Computed values

According to DFT (r2SCAN), monoclinic BaO6Br2 in C2/c has an E_f of -0.79 eV atom⁻¹. In the lab, BaO6Br2 (C2/c) shows a formation enthalpy of -752.7 kJ/mol, or -0.8668 eV/atom (compiled standard thermochemical table).

At the DFT (PBEsol) level, Nb2Al in I4/mmm shows a compression modulus of 160 GPa.

According to rVV10, monoclinic C12H12S4 in P2_1/c (under an applied pressure of 3 GPa) has a cell volume per atom of 8.9 A^3/atom. In experiments on C12H12S4 (P21/c) at ambient pressure, the volume is 10.66 Å³/atom (296 K, diffraction).

According to r²SCAN+D3(BJ), Sc2Si4O11 in P-1 (+0.8% uniaxial strain along [100]) has a longest Sc bond length in the first coordination shell of 2.087 angstrom and an average transverse strain of -0.254 %.

According to DFT (r2SCAN), orthorhombic cadmium ferrite (CdFe2O4) in Imma has a transverse elastic wave velocity in the polycrystal of 3.228 km s⁻¹ and a Debye temperature from elastic constants of 476.9 K.

According to PET-MAD-S 1.6 (machine-learned potential), MgHF in I41md has an E_f of -2.02 eV atom⁻¹.

At the MS-B86bl level, Ca2CoPO6 in Fm-3m shows an E_f of -2.02 eV atom⁻¹.

According to SevenNet-l3i5 (machine-learned potential), BaScCuSe3 in Cmcm (-3% uniaxial strain along [100]) has an E_strained − E_unstrained of 5.282 meV atom⁻¹ and a stress along the uniaxial loading direction (positive for tension) of -2.295 GPa.